Computed values

Task: estimate the vdW-DF result for VNbP [P6̄2m] (remark: doubtful: it includes the strain energy of another functional's geometry).
Answer: enthalpy of formation -0.7 eV/atom

Task: estimate the PET-OMAD-S (machine-learned potential) result for TiZrTa2Si2 [I4mm] (remark: without LO-TO splitting).
Answer: highest Γ-point phonon frequency 382 cm^-1

Task: estimate the DFT-PBEsol result for PtSeO4 [I-4] (remark: doubtful).
Answer: direction-averaged hole mass m_h (harmonic mean) 2.663 mₑ

Q: What does DFT-HSE06 give for ordered W₀.₃₇₅Mo₀.₆₂₅ [C2]?
A: The electronic density of states near the Fermi level (within about 0.2 eV) is 0.427 states/eV per atom.

Task: estimate the GAM result for α-GaN.
Answer: average volume per atom 12 A^3/atom
Experiment gives it a volume of 11.52 Å³/atom (diffraction).

Task: estimate the DFT-r2SCAN result for Mo₂TiSiC₂ [P6₃/mmc].
Answer: electronic density of states near the Fermi level (within about 0.4 eV) 0.523 states/eV per atom

Task: estimate the DFT-r2SCAN result for Al₂GaIn₃Sb₆ [Pmm2].
Answer: average volume per atom 32 A^3/atom

Task: estimate the rev-vdW-DF2 result for CdSnSSe [P-6m2] (on the lattice of CdPbSSe) (remark: without LO-TO splitting).
Answer: highest Γ-point phonon frequency 207 cm^-1

Task: estimate the SevenNet-0 (machine-learned potential) result for WTi₂Mg [P4/mmm] (remark: doubtful: it relaxed to a cell whose proportions differ from the given one's by over 8%).
Answer: average volume per atom 18 A^3/atom

Task: estimate the DFT-PBEsol result for ordered Al₀.₅Ga₀.₅Pd [Cmcm].
Answer: bulk modulus B 165 GPa

Q: What does DFT-r2SCAN give for PbZr [Cmcm] (remark: without LO-TO splitting)?
A: The highest Γ-point phonon frequency is 183 cm^-1.

Q: What does HISS give for Pt₃Si [Pm3̄m]?
A: The average volume per atom is 14 A^3/atom.

Q: What does DFT-HSE06 give for Sn₃Si₆C [Imm2] (pressurized to 2 GPa)?
A: The calculated bandgap is 0.0 eV.

Q: What does N12 give for Pd₃NbMg₂ [P4/mmm]?
A: The electronic density of states near the Fermi level (within about 0.2 eV) is 0.415 states/eV per atom, the G_VRH is 56.96 GPa, the Hill-averaged Young's modulus is 148.3 GPa, the elastic tensor component C11 is 216.8 GPa, the elastic tensor component C12 is 68.26 GPa and the elastic tensor component C13 is 100.3 GPa.

Task: estimate the DFT-PBEsol result for InTi₂ScC [P4/mmm].
Answer: enthalpy of formation -0.6 eV/atom

Task: estimate the SG4 result for Sn₂InMg₉ [P4/mmm] (fixed Mg₉InGa₂ cell).
Answer: electronic density of states near the Fermi level (within about 0.4 eV) 0.372 states/eV per atom